sodium silver tin selenide NaAg<sub>3</sub>SnSe<sub>4</sub> (P-43m, #215) by HSE06 → calculated band gap 1.3 eV
yttrium indium aluminum nitride YIn<sub>2</sub>AlN<sub>4</sub> (Pm, #6) by r²SCAN → calculated band gap 1.1 eV
Ba<sub>2</sub>N<sub>2</sub>Br (C2/c, #15), -0.8% uniaxial deformation along [100] by HISS → calculated band gap 0.0 eV
Be (P6<sub>3</sub>/mmc, #194), strained +1.8% in shear between [0001] and [11-20] by MN12-SX → calculated band gap 0.0 eV; vs expt.: unstrained Be (P63/mmc): band gap = 0 eV (a metal, no gap)
scandium niobium oxide ScNbO<sub>4</sub> (C2/m, #12) by LC-ωPBE → calculated band gap 10.5 eV; vs expt.: ScNbO4 (monoclinic wolframite-type, P2/c): band gap = 4.8 eV (powder, UV-vis diffuse reflectance)
Sr<sub>2</sub>Cu<sub>2</sub>GeSi (P4mm, #99) by r²SCAN → calculated band gap 0.0 eV
Te<sub>2</sub>Se (R3m, #160) by PBEsol+D3(BJ) → calculated band gap 0.4 eV
rubidium cesium potassium fluoride RbCs<sub>2</sub>K<sub>2</sub>F<sub>5</sub> (C2/m, #12) by GW (G0W0@PBE) → calculated band gap 8.7 eV
scheelite-type BaMoO<sub>4</sub> (I4<sub>1</sub>/a, #88) by TPSSh → calculated band gap 5.1 eV; vs expt.: optical gap = 4.3 eV (scheelite, powder, solid-state synthesis at 900 C, crystallite size 154 nm, UV-Vis absorption)
CsHI<sub>2</sub> (C2/c, #15) by DD-r2SCANH → calculated band gap 6.4 eV
Al<sub>4</sub>BAs<sub>3</sub>Sb<sub>2</sub> (Cm, #8) by r2SCAN+D3(BJ)+SOC → calculated band gap 0.8 eV
bismuthinite (Bi<sub>2</sub>S<sub>3</sub>) by r2SCAN+D3(BJ) → calculated band gap 1.6 eV; vs expt.: band gap = 1.3 eV (orthorhombic)
MgCdSeS (P1, #1) by PBEsol → calculated band gap 1.4 eV
barium indium aluminum oxide Ba<sub>2</sub>InAlO<sub>5</sub> (Imma, #74) by HSE06 → calculated band gap 3.3 eV
Cs3RbSe2 (P-4m2) by LDA → calculated band gap 1.5 eV
W-Mo-Pt compound WMo<sub>2</sub>Pt (Ama2, #40) by HSE06 → calculated band gap 0.0 eV